First-principles data

Experimentally, MnS (F-43m) at ambient pressure has a volume of 21.95 Å³/atom (diffraction). When MnS in P63/mmc (at p = 6 GPa) is calculated with PBE, the volume per atom is 14 A^3/atom. We ran PBEsol on Ru2Mo in P-3m1 and found that its volume per atom is 14 A^3/atom. When TiPt3 (Pm-3m) is measured, the volume is 14.80 Å³/atom (diffraction). We ran r2SCAN on L12 TiPt3 in Pm-3m and found that its volume per atom is 15 A^3/atom. When WNbCSi in R3m is calculated with PBE, the volume per atom is 14 A^3/atom. When CoCu2 in Fm-3m is calculated with EAM (force field), the volume per atom is 14 A^3/atom. We ran PBEsol on LuPb2AsO6 in P4/mmm (at 10 GPa) and found that its volume per atom is 13 A^3/atom. When ZnS (P63mc) is measured, the volume is 19.81 Å³/atom (4-layer polytype, diffraction). We ran LDA on 4H-ZnS in P63mc and found that its volume per atom is 19 A^3/atom. We ran PET-OMat-S (machine-learned potential) on Fe3AlO6 in R3 and found that its volume per atom is 10 A^3/atom. When Ge3Si5 in Cmm2 (at p = 2 GPa) is calculated with Tersoff (force field), the volume per atom is 21 A^3/atom. We ran GFN1-xTB (tight binding) on Ti2AlS4 in Fd-3m (at p = 9 GPa) and found that its volume per atom is 16 A^3/atom. When Pb2SnTiO6 in P21/c (biaxial ε∥ = +3%, (001) plane) is calculated with PBEsol, the volume per atom is 13 A^3/atom. When CaH2GeO4 in I-42d (at 9 GPa) is calculated with CHGNet 0.3.0 (machine-learned potential), the volume per atom is 10 A^3/atom. We ran PBE on RuNi in P3m1 and found that its volume per atom is 13 A^3/atom. When Ge15Si in Pm (at p = 2 GPa) is calculated with GFN1-xTB (tight binding), the volume per atom is 24 A^3/atom. When BiSbSe2Te in C2/m (-3% uniaxial strain along [001]) is calculated with PET-OMAD-S+D3(BJ) (machine-learned potential), the volume per atom is 27 A^3/atom. Experimentally, Al (Fm-3m) has a volume of 16.60 Å³/atom (diffraction). When Al in Im-3m is calculated with r2SCAN, the volume per atom is 16 A^3/atom.